L12 Pt<sub>3</sub>Sn (space group Pm-3m, No. 221) by DFT-PBEsol → V/N 16.1 A^3/atom [experimental value: volume 16.00 Å³/atom (diffraction)]
tetragonal UCoGa<sub>5</sub> (space group P4/mmm, No. 123), (001) biaxial strain, ε = +1% by PET-MAD-S 1.6 (machine-learned potential) → V/N 16.8 A^3/atom [experimental value: unstrained UCoGa5 (P4/mmm): volume 17.21 Å³/atom (diffraction)]
tetragonal W<sub>2</sub>N (space group P4<sub>2</sub>/mnm, No. 136) by mBEEF → D(E) averaged from about 0.2 eV below to about 0.2 eV above E<sub>F</sub> 0.599 states/eV per atom
trigonal HfTaSe<sub>4</sub> (space group P-3m1, No. 164), (0001) biaxial strain, ε = +1% by r2SCAN+D3(BJ) → (0001) out-of-plane strain -0.443 %
orthorhombic C<sub>2</sub>H<sub>6</sub>Se<sub>2</sub> (space group P2<sub>1</sub>2<sub>1</sub>2<sub>1</sub>, No. 19) by vdW-DF2 → theoretical smallest valence-to-conduction band gap at the same k-point 3.500 eV
HfZrSnTe6 (space group P3m1), +0.8% biaxial strain parallel to (11-20) by rev-vdW-DF2 → D(E) averaged from about 0.2 eV below to about 0.2 eV above E<sub>F</sub> 0.344 states/eV per atom, strain-induced change in total energy 0.624 meV/atom, average in-plane stress (tensile positive) 0.414 GPa
NiCuIn2Bi4 (space group P3m1) by PET-OMat-S (machine-learned potential) → second-order elastic constant C<sub>44</sub> 16.64 GPa, ν (Hill average) 0.375, longitudinal wave velocity of the polycrystalline aggregate 2.754 km s⁻¹, polycrystalline transverse sound velocity 1.231 km s⁻¹, elastic Debye temperature θ<sub>D</sub> 138.6 K
trigonal SrFeCr<sub>2</sub>O<sub>8</sub> (space group P-3m1, No. 164) by DFT-r2SCAN → D(E) averaged from about 0.4 eV below to about 0.4 eV above E<sub>F</sub> 0.242 states/eV per atom, electron spin polarization in an energy window around E<sub>F</sub> -99.51 %, largest single-site spin moment (m<sub>max</sub>) 3.783 μB
monoclinic K<sub>2</sub>AuAgTe<sub>2</sub> (space group C2/m, No. 12) by DFT-PBEsol → strong-absorption onset (α = 10 μm⁻¹) 1.739 eV, spectral reflectance at 589 nm 27.16 %, real part of the complex refractive index at 589 nm 2.682, k (589 nm) 1.082, real part of the complex refractive index at 193 nm 1.190, k (193 nm) 1.346
HfSnPt2Se8 (space group C2/m) by DFT (LDA) (remark: doubtful: it includes the strain energy of another functional's geometry) → formation energy -0.57 eV per atom
hexagonal La<sub>3</sub>AuGa<sub>5</sub> (space group P-62m, No. 189) by PET-OMat-S (machine-learned potential) → G<sub>H</sub> 26.49 GPa, Young's modulus (Voigt–Reuss–Hill average) 69.24 GPa, second-order elastic constant C<sub>11</sub> 79.23 GPa, second-order elastic constant C<sub>12</sub> 45.30 GPa, second-order elastic constant C<sub>13</sub> 48.36 GPa, second-order elastic constant C<sub>33</sub> 99.49 GPa
rhombohedral CsTcI<sub>6</sub> (space group R-3m, No. 166) by TM → D(E) averaged from about 0.2 eV below to about 0.2 eV above E<sub>F</sub> 1.587 states/eV per atom
orthorhombic LiCoCl<sub>3</sub> (space group Cmc2<sub>1</sub>, No. 36), FM ordering by DFT (LDA) (remark: doubtful: it includes the strain energy of another functional's geometry) → formation energy -1.13 eV per atom
monoclinic La<sub>4</sub>InSbSe<sub>2</sub> (space group P2/m, No. 10) by DFT-PBEsol → formation energy -1.38 eV per atom
lime (CaO), -1.2% strain applied along the [110] axis by r2SCAN+rVV10 → V/N 13.7 A^3/atom [experimental value: unstrained CaO (Fm-3m): volume 13.92 Å³/atom (298 K, diffraction)]
tetragonal Li<sub>4</sub>ZrS<sub>4</sub> (space group I-42m, No. 121) by DFT-PBEsol → elastic Debye temperature θ<sub>D</sub> 296.8 K
tetragonal Mn<sub>4</sub>NiAl<sub>5</sub> (space group P4/mmm, No. 123), (100) biaxial strain, ε = +2% by DFT-PBEsol → V/N 12.8 A^3/atom
trigonal Ta<sub>3</sub>TiC<sub>2</sub>Pb<sub>2</sub> (space group P3m1, No. 156) by DFT-PBEsol → V/N 15.8 A^3/atom
Sr2CdZnO2S2 (space group P3m1) by DFT (LDA) → formation energy -2.03 eV per atom
GdAlH6 (space group R-3m), on the lattice of PrAlH6 by WC → largest single-site spin moment (m<sub>max</sub>) 6.920 μB
trigonal Cr<sub>2</sub>NbTe<sub>6</sub> (space group P-31m, No. 162) by SCAN+rVV10 (remark: not the ground state; doubtful: it includes the strain energy of another functional's geometry) → formation energy -0.31 eV per atom
orthorhombic HfPtO<sub>4</sub> (space group Cmmm, No. 65), relaxed from Cmmm by MS-PBEl → theoretical E<sub>g</sub> 0.80 eV
monoclinic Sn<sub>4</sub>SSe<sub>3</sub> (space group C2/m, No. 12), -0.8% strain applied along the [001] axis by HSE12s → theoretical E<sub>g</sub> 0.00 eV [experimental value: unstrained Sn4SSe3 (alloy, Pnma): band gap 0.99 eV (77 K)]
monoclinic HfPdNi<sub>2</sub>Si<sub>4</sub> (space group Pm, No. 6), +2.4% strain applied along the [001] axis by DFT-PBEsol → theoretical E<sub>g</sub> 0.00 eV
tetragonal Cs<sub>3</sub>O<sub>4</sub>F (space group I4/mmm, No. 139), 2 GPa by DFT-PBEsol → D(E) averaged from about 0.2 eV below to about 0.2 eV above E<sub>F</sub> 1.274 states/eV per atom
monoclinic C<sub>4</sub>Cl<sub>6</sub> (space group C2/m, No. 12) by DFT (LDA) (remark: doubtful: it relaxed to a cell whose proportions differ from the given one's by over 8%) → formation energy 0.05 eV per atom
monoclinic Pt<sub>3</sub>Fe<sub>2</sub>Co (space group Pm, No. 6), with the lattice vectors of Mn<sub>3</sub>Fe<sub>2</sub>Co by DFT-PBEsol → ⟨d<sub>NN</sub>⟩ 2.368 Å, average distance from the Pt site to its first coordination shell 2.566 Å
orthorhombic Rb<sub>2</sub>CuAgHfTe<sub>4</sub> (space group C222, No. 21), 1 GPa by SCAN0 → theoretical E<sub>g</sub> 2.84 eV
monoclinic La<sub>4</sub>FeCuCo<sub>2</sub>Ge<sub>8</sub> (space group Cm, No. 8), 7.5 GPa by optB88-vdW → D(E) averaged from about 0.4 eV below to about 0.4 eV above E<sub>F</sub> 0.555 states/eV per atom
tetragonal Ir<sub>5</sub>Pd (space group P4/mmm, No. 123) by HISS → V/N 14.0 A^3/atom
cubic Li<sub>2</sub>PtIn (space group F-43m, No. 216) by DFT-r2SCAN → V/N 15.9 A^3/atom
monoclinic Pt<sub>4</sub>AgPdGe<sub>2</sub> (space group Cm, No. 8) by OFR2 → D(E) averaged from about 0.2 eV below to about 0.2 eV above E<sub>F</sub> 0.378 states/eV per atom